Calculated properties

At the r²SCAN level, the Sb_Te defect in a sheet of CuTe (1 in 16) shows an a-axis length of 3.259 Å, a cell length b of 3.963 Å, a height difference Δz between the highest and lowest atoms of 3.925 Å, an average distance from the dopant site to its 4 nearest neighbors of 2.677 Å and a ΔA_atom/A_atom of -0.636 %.
At the PET-MAD-S 1.6 (machine-learned potential) level, the Mg_i (q = 0) defect in CaMg14Nb in P-6m2 (48-atom cell, from the pure elements) shows a defect formation energy of 1.25 eV.
According to r²SCAN, the V_Ni (q = 0) defect (site 1 of 2) in Ni3Sn in Pmmn (32-atom cell) has an electronic DOS in a window of about ±0.4 eV centered on the Fermi energy of 0.765 states/eV per atom.
According to PET-OMat-S (machine-learned potential), orthorhombic ZnGeN2 has a volume of 11.7 Å³ per atom. Experimentally, ZnGeN2 (Pna21) has a volume of 11.40 Å³/atom (diffraction).
According to GGA-PBE, the (10-10) surface of GaAl in R-3m (6.7 Å film) has a work function φ of 4.29 eV.
According to MACE-MPA-0 (machine-learned potential), BaSr2Zr3O9 in P-3m1 (remark: doubtful: the cell and its end members may not have kept one structure) has a mixing enthalpy with respect to Pm-3m BaZrO3 and Pm-3m SrZrO3 of 0.740 meV per atom.
At the r²SCAN level, LiMg7 in P-6m2 shows an electronic DOS in a window of about ±0.4 eV centered on the Fermi energy of 0.338 states/eV per atom.
At the GGA-PBE level, a (110)-oriented Zr2CN surface in P4/mmm (13.8 Å film) (remark: doubtful: it includes the strain energy of another functional's geometry) shows an E_surf of 1.41 J/m2.
According to GGA-PBE, Zr3Ti2VC6 in C2/m has an electronic DOS in a window of about ±0.4 eV centered on the Fermi energy of 0.265 states/eV per atom.
At the GGA-PBEsol level, InGa4Sb5 in Cm shows an a-axis length of 14.51 Å, a cell length b of 4.380 Å, a unit-cell edge length c of 10.72 Å and a lattice parameter β (conventional cell) of 119.5 degrees.
According to HSE06@PBE, a freestanding sheet of SnBeS2 in Cm (1 layer) has a theoretical band-gap energy of 2.24 eV.
According to GGA-PBEsol, As substituting for Si in Mn4Si3Ge in R3 (16.7% As) (remark: doubtful: the average over energy may be far from the value at the Fermi level itself, and can even change the other way) has a spin polarization near the Fermi level of -21.33 %.
According to MACE-MPA-0 (machine-learned potential), SnGe2Si9 in P31m has a compression modulus of 82 GPa.
At the revTPSS level, the V_O (q = 0) defect (site 7 of 8) in HfZr2TiO8 in Cm (36-atom cell) shows a theoretical widest DOS gap near the Fermi level EF of 2.791 eV and a theoretical gap between the highest occupied and lowest unoccupied levels of 0.207 eV.
According to AM05, a (10-10)-oriented Mg2Sn surface in P-62m (4.9 Å film) (remark: doubtful: it includes the strain energy of another functional's geometry) has an E_surf of 0.56 J/m2.
According to GGA-PBE, a (001)-oriented CrB-type ZrNi surface (8.1 Å film) has a work function φ of 3.88 eV.
At the GGA-PBEsol level, the (110) surface of rock-salt YBi in Fm-3m (8.8 Å film) shows a work function φ of 3.85 eV.
According to SevenNet-0 (machine-learned potential), the Ge_Si defect (next to 5 Si and 5 Ti) in ordered Hf0.25Ti0.75Si2 in C222 (1 in 24) has a substitution energy E_sub of 0.21 eV.
At the GGA-PBE level, HfSnO4 in Cmmm shows an a-axis length of 6.853 Å, a cell length b of 6.909 Å and a unit-cell edge length c of 3.230 Å.
At the GGA-PBEsol level, InB5N6 in Cm (remark: doubtful) shows a directionally averaged hole effective mass (harmonic mean) of 0.995 m_0.
At the r2SCAN+rVV10 level, ordered HgSe0.5Te0.5 in R3m (remark: doubtful: it includes the strain energy of another functional's geometry) shows a heat of formation of -0.17 eV atom⁻¹.
According to DFT-LDA, Hg4Zn2Se3Te3 in Pm has a theoretical band-gap energy of 0.00 eV.
At the GGA-PBE level, ordered AlAs0.25P0.75 in Pm (remark: doubtful) shows a conduction-band effective mass of 0.19 m_0.
At the PBE+D3(BJ) level, HfSnSe4 in P-3m1 shows an a-axis length of 3.771 Å and a unit-cell edge length c of 12.19 Å.
At the MACE-MPA-0 (machine-learned potential) level, a (001)-oriented pyrite-type SnO2 surface in Pa-3 (10.2 Å film) shows an E_surf of 1.36 J/m2.
According to GGA-PBEsol, the V_Al (q = 0) defect (site 1 of 2) in Al2TaNbO8 in Cm (36-atom cell) has a mean outward relaxation of the nearest neighbours around the defect of 0.145 Å and a largest atomic shift in the host crystal of 0.268 Å.
According to r²SCAN, a (110)-oriented L21 VMn2Al surface (6.1 Å film) (remark: doubtful: it includes the strain energy of another functional's geometry) has an E_surf of 2.00 J/m2.
According to GGA-PBEsol, Mg2Hg2SeS3 in Fmm2 (remark: doubtful) has a static relative permittivity of 12.6.
According to MACE-MPA-0+D3(BJ) (machine-learned potential), a freestanding sheet of ordered InSe0.5S0.5 in P3m1 (3 layers) has a cleaving energy of 0.29 J/m2.
At the vdW-DF level, a (110)-oriented rock salt MgSe surface (11.7 Å film) shows an ionization potential (IP) of 5.03 eV.
At the GGA-PBEsol level, ordered Mg0.2Cd0.8O in C2/m shows an a-axis length of 10.87 Å, a cell length b of 3.250 Å and a unit-cell edge length c of 8.042 Å.
At the PBE+D3(BJ) level, the S_i (q = 0) defect in NbSnS4 in P2/m (24-atom cell) shows a largest atomic shift in the host crystal of 1.004 Å.